DFT results

## TaWS2Se2 (P-6m2, no. 187)
r²SCAN results
remark: doubtful: it includes the strain energy of another functional's geometry
energy of formation: -0.9 eV per atom

## rock-salt tantalum monocarbide (Fm-3m, no. 225)
PBE results
remark: doubtful: it includes the strain energy of another functional's geometry
energy of formation: -0.6 eV per atom
measured: formation enthalpy -144.1 kJ/mol (compiled thermochemical value)